formula  symmetry  case  method  remark  result  observed
intermetallic FePt$_2$Ni  No. 123  $\mathrm{Mn_{Fe}}$, 1 out of 8  DFT (r2SCAN)  -  lattice constant a 3.858 Å; lattice parameter c 3.646 Å; mean dopant-site bond length (CN = 12) 2.700 Å; relative variation of the volume per atom 0.292 %  -
AgCoF$_4$ (silver cobalt fluoride)  No. 10  $\mathrm{Zn_{Co}}$, 1 out of 4  vdW-DF-cx  -  theoretical widest band gap in the vicinity of the Fermi level 0.867 eV; theoretical energy gap between occupied and unoccupied states 0.000 eV  -
ZnPo  F-43m  neutral Po vacancy, 32-atom cell  hybrid DFT (HSE06)  -  theoretical widest band gap in the vicinity of the Fermi level 1.012 eV; theoretical energy gap between occupied and unoccupied states 1.012 eV  -
GdPdSb2  P4/nmm  -  DFT (r2SCAN)  -  net magnetization 1.78 μ_B/atom  -
Hf$_2$Ti$_2$N$_3$ (hafnium titanium nitride)  No. 12  (001) facet, 15.2 Å slab  r2SCAN+rVV10+SOC  -  density of states within about 0.2 eV of the Fermi energy 0.504 states/eV per atom  -
HfTa$_2$SiGe  No. 26  -  DFT-PBEsol  -  density of states within about 0.4 eV of the Fermi energy 0.317 states/eV per atom; G$_{VRH}$ 118.5 GPa; VRH Young's modulus 294.9 GPa; max. Γ phonon freq. (computed cell) 411.3 cm⁻¹; ΔE$_{mix}$ vs. P4/mbm HfTa$_2$Si$_2$ and P4/mbm HfTa$_2$Ge$_2$ 1.209 meV per atom; polycrystalline Poisson's ratio ν (Hill average) 0.245  -
CeCoGeH  -  thin (100)-oriented layer, about 10 Å thick, with yttrium in place of the outermost cerium  DFT (r2SCAN)  -  workfunction 3.69 eV  -
CdZn5Te6  R3  neutral Te vacancy (site 1 of 4), 24-atom cell, from the pure elements  r2SCAN+SOC  doubtful: it includes the strain energy of another functional's geometry  defect formation enthalpy ΔH$_f$ 2.96 eV  -
MoNi9Ga2  P4/mmm  neutral Ga-on-Mo antisite, 48-atom cell, from the pure elements  r2SCAN+SOC  doubtful: it includes the strain energy of another functional's geometry  defect formation enthalpy ΔH$_f$ -1.09 eV  -
ScCu$_4$Ga$_3$O$_8$ (scandium copper gallium oxide)  No. 10  $\mathrm{Al_{Ga}}$ (site 3 of 3), 1 out of 6  r2SCAN+D3(BJ)-ATM  -  energy of substitution -2.88 eV  -
ScIn$_2$CrS$_6$ (scandium indium chromium sulfide)  No. 146  -  DFT (r2SCAN)  -  lattice constant a 6.422 Å; lattice parameter c 17.28 Å  -
C40 tantalum disilicide(11$\bar{2}$0) surface  -  7.9 Å slab  hybrid DFT (HSE06)  -  theoretical band gap E$_g$ 0.00 eV  bulk TaSi2 (P6422): band gap 0 eV (a metal, no gap)
Hg$_4$S$_3$Te  No. 6  -  Stillinger-Weber (force field)  -  V/N 27.0 Å^3/atom  -
AuAsTe  P-1  -  hybrid DFT (HSE06)  doubtful: it includes the strain energy of another functional's geometry  E$_f$ 0.03 eV/atom  -
intermetallic Nb$_3$MoRu$_2$(010) surface  No. 65  13.4 Å slab  DFT-PBEsol  -  workfunction 4.53 eV  -
Sc3MnNi2  P4/mmm  -  hybrid DFT (HSE06)  doubtful: it includes the strain energy of another functional's geometry  E$_f$ -0.34 eV/atom  -